DFT results

[r2SCAN+D3(BJ)] α-tetrathiafulvalene (C6H4S4) in P2_1/c, No. 14, under biaxial strain of +1.5% in the (001) plane: unit-cell parameter a = 7.366 Å, unit-cell parameter b = 3.953 Å, lattice parameter c = 13.54 Å, ρ = 1.754 g cm⁻³, average nearest-neighbor distance = 1.307 Å, min. H–1NN distance = 1.080 Å [experiment: C6H4S4 (P21/c): a = 7.352, b = 4.018, c = 13.901 Å (single crystal, 290 K, single-crystal X-ray diffraction, on the paper's own axes)]
[LDA] Rh4Zr4SbAs3 in P-43m, No. 215: calculated min. direct gap = 1.352 eV
[SCAN+rVV10] Zr3Ru2Fe in P4/mmm, at 12 GPa: average DOS within approximately ±0.2 eV of the Fermi level = 0.338 states/eV per atom, spin polarization near EF = 23.28 %, largest single-site spin moment (m_max) = 1.061 Bohr magnetons
[LDA] Al3In3As2Sb4 in P3m1, No. 156: formation energy from the elements = -0.15 eV atom⁻¹